Calculated properties

ZrHf2Ta2Co [I-4m2]
functional: DFT (r2SCAN)
calculated band gap: 0.0 eV

HfZr5In6 [Immm], (001) surface, 6.6 Å film
functional: hybrid DFT (HSE06)
calculated band gap: 0.0 eV

tetragonal BaCu2P2 [I4/mmm], (1 0 0) facet, film thickness 7.9 Å
functional: hybrid DFT (HSE06)
calculated band gap: 0.0 eV

tetragonal RbK2H2F [I4/mmm], (1 1 0) facet, film thickness 5.6 Å
functional: hybrid DFT (HSE06)
calculated band gap: 3.7 eV

tetragonal AgCu4 [P4/nmm]
functional: WC
calculated band gap: 0.0 eV

tetragonal Na2Cd2AsP [P-4m2]
functional: LC-ωPBE
calculated band gap: 4.9 eV

monoclinic Li3Tl2Br5 [C2/m], (0 1 0) facet, film thickness 4.2 Å
functional: DFT (PBEsol)
calculated band gap: 4.0 eV

La2AsSb, (110) slab, roughly 9 Å in thickness, a {100} face of the cubic parent, outermost lanthanum substituted with lutetium
functional: DFT (r2SCAN)
calculated band gap: 0.0 eV

tetragonal Hf2MnIr [P4/mmm]
functional: hybrid DFT (HSE06)
calculated band gap: 0.0 eV

orthorhombic LaNi2SbN [Cmcm]
functional: PBEsol+DMFT
calculated band gap: 0.0 eV

tetragonal Sr3Au2Sn [P4/mmm], (1 0 1) facet, film thickness 3.6 Å
functional: DFT (PBEsol)
calculated band gap: 0.0 eV

monoclinic LiAgInGaS4 [C2]
functional: DFT (PBEsol)
calculated band gap: 1.5 eV

rhombohedral Cu [R-3m], (10-11) facet, film thickness 10.8 Å
functional: r2SCAN+D3(BJ)
calculated band gap: 0.0 eV
experiment: bulk Cu (Fm-3m): band gap 0 eV (a metal, no gap)

monoclinic Si [P21/m], (0 1 0) facet, 11.5 Å thick hydrogen-passivated film
functional: hybrid DFT (HSE06)
calculated band gap: 2.0 eV
experiment: bulk Si (Fd-3m): band gap 1.12 eV (298 K)

orthorhombic Cu3SbTe4 [Pmn21], (1 1 0) facet, film thickness 11.1 Å
functional: hybrid DFT (HSE06)
calculated band gap: 0.0 eV

orthorhombic SrPtAuAl5 [Imm2], (1 0 0) facet, film thickness 8.2 Å
functional: r2SCAN+D3(BJ)-ATM
calculated band gap: 0.0 eV

orthorhombic Hf2Zr3Rh3 [Immm]
functional: hybrid DFT (HSE06)
calculated band gap: 0.0 eV

PdAuSnSb, (11-20) film, about 8 Å thick
functional: hybrid DFT (HSE06)
calculated band gap: 0.0 eV

rhombohedral KRhSe2 [R3m], (11-20) facet, film thickness 5.7 Å
functional: DFT (PBEsol)
remark: doubtful: the gap is so narrow that the bands may be crossed or inverted
calculated band gap: 0.1 eV

tetragonal VRuNiGa [I-4m2], (1 0 0) facet, film thickness 7.6 Å
functional: DFT (LDA)
calculated band gap: 0.0 eV

monoclinic WMoVSe6 [Cm], atomically thin sheet, 2 layers thick
functional: r2SCAN+D3(BJ)
remark: doubtful: the gap is so narrow that the bands may be crossed or inverted
calculated band gap: 0.1 eV

orthorhombic RbSnCl3 [Amm2]
functional: hybrid DFT (HSE06)
calculated band gap: 1.2 eV

orthorhombic KInS [Cmcm], (0 0 1) facet, film thickness 12.0 Å
functional: hybrid DFT (HSE06)
calculated band gap: 1.3 eV

tetragonal MgSc2Fe [P4/mmm], (1 1 0) facet, film thickness 6.6 Å
functional: HSEsol
calculated band gap: 0.0 eV

Bi4Se3Te3 [Cm]
functional: SCAN+rVV10
calculated band gap: 0.2 eV

monoclinic Ba3MoO6 [C2/m], (0 1 0) facet, film thickness 12.1 Å
functional: hybrid DFT (HSE06)
remark: doubtful: the cells may differ in a second way, such as a distortion that only some of them made, so their differences needn't come from the stated change
calculated band gap: 3.8 eV

La6AlSb2 [P-62m], (10-10) surface, 14.7 Å film
functional: HSE12
calculated band gap: 0.0 eV

cubic MgAuIn [F-43m], (1 1 0) facet, film thickness 9.1 Å
functional: hybrid DFT (HSE06)
calculated band gap: 0.0 eV

tetragonal Hf4CoAg [P4/mmm], (1 1 0) facet, film thickness 8.9 Å
functional: hybrid DFT (HSE06)
calculated band gap: 0.0 eV

Ti4NiBi2 [I4/mcm], (101) surface, 10.8 Å film
functional: DFT (r2SCAN)
calculated band gap: 0.0 eV

tetragonal La2BiTe [I41/amd], (1 0 1) facet, film thickness 11.6 Å
functional: HISS
calculated band gap: 0.0 eV

Y5P4S, (100) slab, roughly 9 Å in thickness, a {310} face of the cubic parent, outermost yttrium substituted with scandium
functional: HSE03
calculated band gap: 0.0 eV